Calculated properties

According to PBE, HgF (I4/mmm) has a mean atomic volume of 20.7 Å³/atom. As measured, HgF (I4/mmm) has a volume of 18.25 Å³/atom (diffraction).
According to BLYP, Li₂PbGeS₄ (#121) has a mean atomic volume of 23.2 Å³/atom.
According to PBE0, Mg₃Al₂Si₃O₁₂ (#230) (remark: the highest polar mode's) has a TO(Γ) frequency of 982 cm^-1.
According to revTPSS, covellite copper(II) sulfide (#194) (remark: the same as without the splitting, since it is a metal in revTPSS) has a highest Γ phonon frequency (with NAC) of 435 cm^-1.
At the PBE0 level, Tl₂CeP₂S₇ (#14) shows an E_form of -0.91 eV/atom.
According to HSE06+D3, hcp zinc (#194) has a polycrystalline shear modulus G of 56.0 GPa, an isotropic Young's modulus of 137 GPa, an isotropic Poisson's ratio of 0.223, an elastic tensor component C11 of 228 GPa, an elastic tensor component C12 of 46.8 GPa and an elastic tensor component C13 of 52.7 GPa. Measurements on it find a shear modulus of 43.4 GPa (293 K), a Young's modulus of 94 GPa (hexagonal, 298 K), a Poisson's ratio of 0.24 (hcp, 298 K), a C11 of 161 GPa (hcp), a C12 of 34.2 GPa (hcp, single crystal, 298 K) and a C13 of 50.1 GPa (single crystal, 298 K, adiabatic).
According to HSEsol, lithium magnesium phosphate (#62) has a cell parameter a of 10.068 Å, a lattice parameter b of 5.854 Å and a unit-cell parameter c of 4.647 Å. Experimentally, LiMgPO4 (Pnma) has a = 10.147, b = 5.909, c = 4.692 Å (diffraction, on the paper's own axes).
At the PBEsol level, C12A7 (#82) shows a cell parameter a of 11.994 Å and a unit-cell parameter c of 11.893 Å.